crystal  space group  case  functional  remark  result  lab value
CoPtGeSi  P2₁  (100) face, thickness t = 4.8 Å  GGA-PBEsol  -  DOS near E_F (about ±0.2 eV) 0.776 states/eV per atom  -
LaSb₂  Cmce  (110) face, thickness t = 4.5 Å  GGA-PBE  -  calculated band-gap energy 0.00 eV  bulk LaSb2 (Cmce): band gap 0 eV (a metal, no gap)
NaNbO3  R3c  -  GGA-PBEsol  -  bulk modulus B_0 117 GPa  NaNbO3 (Pbcm): bulk modulus 157.5 GPa (298 K)
Ga2TeSe  P-6m2  neutral Li interstitial, 32-atom cell  DFT-LDA  -  calculated widest gap in the density of states around E_F 0.205 eV; calculated occupied-unoccupied gap 0.000 eV  GaTe0.5Se0.5 (alloy, monoclinic, C2/m): band gap 1.8 eV (nanostructure, photoluminescence)
GaN  -  neutral nitrogen-site vacancy, N-rich chemical potentials, 36 atoms per supercell, biaxial ε_∥ = +3.6% in (0001)  PET-OMat-S (machine-learned potential)  -  formation enthalpy 2.79 eV  -
Hf₂N₂O  I4/mmm  (101) face, thickness t = 7.4 Å  PW91  doubtful: it includes the strain energy of another functional's geometry  γ_surf 1.04 J/m2  -
MnSe  R-3m  Ga substituting for Mn, 1 in 14  GGA-PBE  -  calculated occupied-unoccupied gap 0.139 eV  -
aurostibite (AuSb₂)  -  substitutional germanium impurity at the antimony site, 1 in every 16 substituted  optB88-vdW  doubtful: it includes the strain energy of another functional's geometry  energy of substitution 0.25 eV  -
WGeSi  I4mm  -  GGA-PBEsol  -  elastic constant C33 456.6 GPa; elastic constant C44 177.7 GPa  -
Cd2SSe  Pm  Bi substituting for Se (site 2 of 4), 1 in 8  PBE+D3  doubtful: it includes the strain energy of another functional's geometry  energy of substitution 2.67 eV  -
Sn₄As₃P  Pm-3m  substitutional selenium impurity at the phosphorus site, 1 in every 4 substituted  GGA-PBE  -  DOS near E_F (about ±0.4 eV) 0.374 states/eV per atom  -
BN  I-4m2  substitutional carbon impurity at the nitrogen site, (001)-oriented, in-plane biaxial strain of -2%, 1 of 16 sites doped  PBE+D3  doubtful  total spin moment per cell 0.153 Bohr magnetons; highest spin moment of any atom 0.044 Bohr magnetons  -
NiO  R-3m  substitutional nitrogen impurity at the oxygen site, 1 in every 14 substituted  GGA-PBEsol  -  calculated occupied-unoccupied gap 0.000 eV  -
NbP  I4₁md  (110) face, thickness t = 5.9 Å  GGA-PBEsol  -  work function φ 3.88 eV  -
InBP₂  R3m  (11-20) face, thickness t = 3.6 Å  optB88-vdW  -  electron affinity χ 4.29 eV  -
3R-NbS₂  -  ultrathin sheet, layer count 4  r²SCAN+D3(BJ)  -  work function φ 6.26 eV  -
Sc3In2N5  C2/m  (100) surface, 18.6 Å film  GGA-PBEsol  -  average nearest-neighbor distance 2.158 Å; film thickness t from the outermost nuclear positions 17.48 Å; smallest interatomic separation 2.009 Å  -
Sb2SeSTe  P2/m  Al substituting for Sb (next to 2 S, 1 Se and 3 Te), 1 in 16  MACE-MPA-0+D3(BJ) (machine-learned potential)  -  energy of substitution -0.96 eV  -
Rb4ClF3  Pm-3m  -  SevenNet-0 (machine-learned potential)  -  G_VRH 11.51 GPa; VRH-averaged elastic modulus E 28.67 GPa; max. Γ phonon freq. (computed cell) 188.0 1/cm; energy of mixing ΔE_mix (reference states: RbF and RbCl, both in space group Fm-3m) 73.63 meV per atom; ν_H 0.245; polycrystalline longitudinal elastic wave velocity v_l 3.254 km s⁻¹  -
sanmartinite (ZnWO₄)  -  neutral native tungsten interstitial, 24 atoms/cell  GGA-PBEsol  -  calculated widest gap in the density of states around E_F 1.087 eV; calculated occupied-unoccupied gap 0.023 eV  -
PbSiGe2  P-4m2  -  vdW-DF-cx  -  DOS near E_F (about ±0.4 eV) 0.112 states/eV per atom  -
HfTiN₂  C2/m  -  GGA-PBEsol  -  mean atomic volume 10.4 Å³ per atom  -
ScAl₂N₃  P3m1  neutral nitrogen antisite on the aluminum site (site 2 of 2), 24-atom simulation cell, with respect to the elemental phases  GGA-PBEsol  -  formation enthalpy 8.73 eV  -
In₃P₂As  P3m1  (11-20) face, thickness t = 6.4 Å  GGA-PBE  -  calculated band-gap energy 0.65 eV  -
SrAlGa3  I-4m2  -  PET-OMat-S (machine-learned potential)  -  G_VRH 17.40 GPa; VRH-averaged elastic modulus E 46.79 GPa; max. Γ phonon freq. (computed cell) 245.7 1/cm; energy of mixing ΔE_mix (reference states: SrAl₄ and SrGa₄, both in space group I4/mmm) -13.10 meV per atom; ν_H 0.345; polycrystalline longitudinal elastic wave velocity v_l 3.852 km s⁻¹  -
FeSb2  Pnnm  (010) surface, 16.3 Å film  PET-OMat-S (machine-learned potential)  -  γ_surf 0.88 J/m2  -
Ga2SeS  -  sheet  RPBE  doubtful  direction-averaged hole mass m_h (harmonic mean) 4.149 m_e  -
GeAsSe  Pnna  ultrathin sheet, layer count 2  HSE06 hybrid DFT  -  ionisation energy 6.14 eV  -
stannite Cu₂HgGeS₄  I-42m  substitutional aluminum impurity at the mercury site, (001)-oriented, in-plane biaxial strain of +1.5%, 1 of 4 sites doped  GGA-PBEsol  -  calculated occupied-unoccupied gap 0.000 eV  -
CrSiTe₃  R-3  ultrathin sheet, 1 layer thick  rVV10  -  magnetic moment per atom 0.60 Bohr magnetons per atom  -
RuAl₂  I4/mmm  neutral interstitial hydrogen, 27-site supercell, μ_Al at the Al-rich limit  SevenNet-l3i5 (machine-learned potential)  -  formation enthalpy 0.51 eV  -
galena (PbS)  Fm-3m  -  PBE0  -  calculated widest gap in the density of states around E_F 1.631 eV; calculated occupied-unoccupied gap 1.631 eV  band gap 0.4 eV (bulk)